| compound | space group | system | method | remark | highest zone-center phonon [cm-1] | measured |
|---|---|---|---|---|---|---|
| CsCl-type CuZr | - | +3% biaxial strain parallel to (111), zero out-of-plane strain | PET-OMat-S (machine-learned potential) | without LO-TO splitting | 148 | - |
| hexagonal CaO₂Pb | P6̄m2, no. 187 | - | DFT-PBE | without LO-TO splitting | 444 | - |
| zinc-blende Si₀.₅Ge₀.₅ | - | - | vdW-DF-cx | without LO-TO splitting | 408 | Si0.5Ge0.5 (diamond-type random alloy, Fd-3m): highest zone-centre phonon = 490 cm⁻¹ (film, 300 K, Raman scattering) |
| La2BiAlO6 | P4/mmm | - | MACE-MPA-0 (machine-learned potential) | without LO-TO splitting | 761 | - |